Sn₈Cd₃Be₄WP₁₆ (I4̄, no. 82) by r2SCAN -> density 4.65 g/cm³, energy above competing phases 114 meV/atom, cohesive energy 3.48 eV/atom, states at Fermi level 0.05 per eV per atom
xenotime yttrium phosphate (I4₁/amd, no. 141) by HSE06 -> theoretical least direct gap 8.05 eV, theoretical band gap with spin-orbit coupling 7.84 eV, density 4.25 g/cm³, energy above competing phases -173 meV/atom; vs experimental value: optical gap = 8.55 eV (powder, 7 K, exciton peak in VUV luminescence excitation spectrum), band gap = 8.1 eV, density = 4.277 g/cm³ (xenotime, X-ray density)